{"formula": "CaO2", "sg": "C2/c", "xc": "HSE06, on the structure from r2SCAN", "ion-clamped dielectric constant from the HSE06 hybrid functional": 2.98}
{"formula": "LaCuZnAs₂", "sg": "P3m1", "case": "(011̄1) surface plane", "xc": "DFT (r2SCAN)", "surface energy per unit area [J/m2]": 0.51}
{"formula": "ScTi2Ru3", "sg": "P-3m1", "xc": "DFT (r2SCAN)", "electrical resistivity due to phonon scattering at 300 K in the direction of highest conductivity (r²SCAN plus any spin-orbit coupling correction) [micro-ohm cm]": 3.97}
{"formula": "DyMnNi₄", "sg": "F4̄3m", "case": "double counting: fixed, bands: r2scan, kelvin: 600", "xc": "r2SCAN+DMFT at 600 K with a fixed double counting, paramagnetic, with an assumed rate for phonons", "remark": "with mostly assumed scattering", "ρ(T = 600 K) calculated within DMFT [micro-ohm cm]": 75, "S (DMFT, 600 K) [μV/K]": 21}
{"formula": "CuScS2", "sg": "P63mc", "xc": "DFT (r2SCAN)", "net magnetization [μB/atom]": 0.00}
{"formula": "YCoGe", "sg": "P4/nmm", "xc": "DFT (r2SCAN)", "net magnetization [μB/atom]": 0.00}
{"formula": "Cd₄SnAs₂Se₃", "sg": "I4̄m2", "xc": "hybrid DFT (HSE06)", "calculated band-gap energy [eV]": 0.57}
{"formula": "PtSnSb₂", "sg": "P1̄", "xc": "r2SCAN+rVV10", "formation energy ΔE_cp relative to the most competing phases [meV per atom]": 1}
{"formula": "calcium ferrite-type CaAl₂O₄", "xc": "DD-RSH-CAM", "calculated minimum direct energy gap less the fundamental gap with the dielectric-dependent range-separated hybrid DD-RSH-CAM [eV]": 0.00}
{"formula": "Cs₂NaIrF₆", "sg": "Fm3̄m", "xc": "DFT (r2SCAN)", "bulk modulus B_0 [GPa]": 44}
{"formula": "CaSn₂S₂", "sg": "P3̄m1", "xc": "r2SCAN+rVV10", "mean atomic volume [Å^3/atom]": 29.5}
{"formula": "Sc₅Zr₃N₈", "sg": "R3̄m", "xc": "DFT (r2SCAN)", "mean atomic volume [Å^3/atom]": 11.6}
{"formula": "Na₆Zn₅Mo₁₁N₂₂", "sg": "P3m1", "xc": "DFT (PBEsol)", "mean atomic volume [Å^3/atom]": 10.6}
{"formula": "NiAs-type BeSe", "measured": "BeSe (F-43m): band gap 4.2 eV; BeSe (zincblende, F-43m): smallest direct gap 5.5 eV (direct gap at zone centre)", "xc": "hybrid DFT (HSE06)", "calculated minimum direct band gap [eV]": 3.27, "calculated band gap with SOC [eV]": 1.04}
{"formula": "BeS₂", "sg": "Pa3̄", "case": "(210) surface plane", "xc": "DFT (r2SCAN)", "surface energy per unit area [J/m2]": 0.17}
{"formula": "TaW₂GeSi₅", "sg": "P4/nmm", "xc": "DFT (r2SCAN)", "shear modulus [GPa]": 183, "modulus of elasticity in tension [GPa]": 426}
{"formula": "Hg₁₁ZnS₁₂", "sg": "P1", "xc": "DFT (r2SCAN)", "bulk modulus B_0 [GPa]": 19}
{"formula": "Li₃LaAt₆", "sg": "C2/m", "case": "wavelength: 193", "xc": "hybrid DFT (HSE06)", "HSE06 refractive index at 193 nm": 2.35, "optical birefringence at a wavelength of 193 nm based on the HSE06 electronic structure": 0.379}
{"formula": "Mn₂Ge₃O₈", "sg": "C2/m", "case": "(100) surface plane", "xc": "r2SCAN+U", "ionisation energy [eV]": 4.44}
{"formula": "InSn₄Sb₇", "sg": "P2₁/m", "xc": "r2SCAN+rVV10, for the best-conducting or the mean polarisation", "remark": "above a zero of ε1 at 0.45 eV that is too damped to count", "lowest plasmon energy for the most conductive or the average polarisation [eV]": 14.60}
{"formula": "Li2BaTb2Sc2Te6", "sg": "R-3m", "xc": "DFT (r2SCAN)", "bulk modulus B_0 [GPa]": 49}
{"formula": "AgSbO3", "sg": "Fd-3m", "measured": "volume 13.44 Å³/atom (298 K, diffraction)", "xc": "DFT (r2SCAN)", "mean atomic volume [Å^3/atom]": 13.6}
{"formula": "ScZr₃Pd₄Pt₈", "sg": "I4/mmm", "xc": "DFT (r2SCAN)", "ΔH_f [eV per atom]": -1.07}
{"formula": "BeMoN₂", "sg": "P6₃mc", "xc": "r2SCAN+rVV10", "net magnetization [μB/atom]": 0.00}